trigonal InPbCsCl6 in P312
functional: MACE-MPA-0 (machine-learned potential)
formation energy: -1.50 eV/atom

Cu2Co2TeO6 in C2/m
functional: MACE-MPA-0 (machine-learned potential)
lowest optical phonon at the zone centre (negative if imaginary): 49.42 cm⁻¹

stibnite Sb2S3 in Pnma, -0.75% uniaxial strain along [001]
functional: r2SCAN+D3(BJ)
lattice constant a: 11.46 Å
lattice constant b: 3.841 Å
lattice constant c: 11.07 Å
density: 4.630 g/cm³
mean distance to the nearest neighbour: 2.509 Å
shortest distance from Sb to its first shell of neighbours: 2.469 Å
experiment: Sb2S3 (Pnma): a = 11.33, b = 3.83, c = 11.25 Å (diffraction, on the paper's own axes); unstrained Sb2S3 (Pnma): density 4.6 g/cm³ (293 K)

K2TiN2 in P-3m1, +2.4% biaxial strain in the (0001) plane
functional: MS-PBEl
density of states within about 0.2 eV of the Fermi level: 0.492 states/eV per atom

cubic AlRh7 in Fm-3m
functional: WC
volume: 13.7 Å³/atom

tetragonal Pd4TiGe3 in I4/mmm
functional: DFT-HSE06
bulk modulus: 149 GPa

trigonal ordered In0.875Ga0.125Se0.5S0.5 in P3m1, -1.5% equibiaxial strain in (0001)
functional: DFT (LDA)
calculated smallest direct gap: 0.637 eV

LaLiIn in P63/mmc
functional: DFT-PBEsol
density of states within about 0.2 eV of the Fermi level: 0.778 states/eV per atom